Computed values

At the G0W0 from r2SCAN level, Ba₂B₆O₁₃H₄ [P2₁, No. 4] (r²SCAN-relaxed geometry) shows a calculated band gap of 8.66 eV.

At the B3LYP level, BaSm2Ti4O12 [Pm] shows a volume of 12.6 Å³/atom.

According to LAK, ilmenite (TiFeO₃) has an elastic constant C33 of 260 GPa, an elastic constant C44 of 57.1 GPa and an elastic constant C66 of 96.8 GPa.

At the revPBE level, NdVO4 [I41/amd] (remark: the highest polar mode's) shows a TO phonon at Γ of 765 cm⁻¹.

According to r2SCAN-L, bismuthinite (Bi2S3) [Pnma] (remark: without LO-TO splitting) has a highest zone-center phonon frequency of 299 cm-1.

At the r²SCAN level, C15 Ni₂Sc shows a formation energy of -0.49 eV/atom. As measured, it has a formation enthalpy of -129 kJ/mol (powder, direct synthesis calorimetry).

According to GGA-PBEsol, CsCl-type TlBr [Pm-3m] has an electronic permittivity of 6.63. When it is measured, the electronic permittivity is 5.4 (from n squared).

According to PBE+D3, Tl₆SeI₄ [P4/mnc, No. 128] has a lattice constant a of 9.164 Å and a lattice constant c of 9.712 Å. Measurements on it find a = 9.178, c = 9.675 Å (diffraction).

At the revTPSS level, hauerite (MnS₂) shows a calculated band gap of 0.46 eV. As measured, MnS2 (Pa-3) has a band gap of 2.0 eV (approximate value quoted from Zhou et al.).

According to r2SCANh, demicheleite-(Br) (BiSBr) [Pnma] has a calculated least direct gap of 2.91 eV. Measurements on BiSBr (Pnma) find a smallest direct gap of 2.25 eV (nanostructure, optical absorption).

At the r2SCAN+U+rVV10 level, FeI₂ [P3̄m1, No. 164] shows a spin moment of Fe of 3.63 μB. Experiment gives it an ordered moment of 3.7 μB (for Fe).

According to OFR2, wurtzite ZnS [P63mc] has an isotropic shear modulus of 33.4 GPa, an isotropic Young's modulus of 88.0 GPa, an isotropic Poisson's ratio of 0.316, an elastic constant C11 of 125 GPa, an elastic constant C12 of 59.7 GPa and an elastic constant C13 of 49.3 GPa. In the lab, it shows a shear modulus of 33.3 GPa (single crystal), a Young's modulus of 87.3 GPa (single crystal), a Poisson's ratio of 0.31 (single crystal), a C11 of 131.2 GPa, a C12 of 66.3 GPa and a C13 of 50.9 GPa.

According to HSE, NbF₅ [C2/m, No. 12] (remark: it relaxed far from the starting structure) has a volume of 19.1 Å³/atom. Experiment gives NbF5 (C2/m) a volume of 14.72 Å³/atom (diffraction).

At the BLYP level, double perovskite Cs2NaFeCl6 [Fm-3m] shows a highest phonon at Γ with LO-TO splitting of 250 cm⁻¹.

According to r²SCAN, EuKPSe₄ [P2₁/m, No. 11] has a volume of 29.6 Å³/atom. In experiments on it, the volume is 29.30 Å³/atom (173 K, diffraction).

According to optB88-vdW, rutile ZnF₂ [P4₂/mnm, No. 136] has a bulk modulus of 107 GPa. In the lab, it shows a bulk modulus of 105.2 GPa (adiabatic).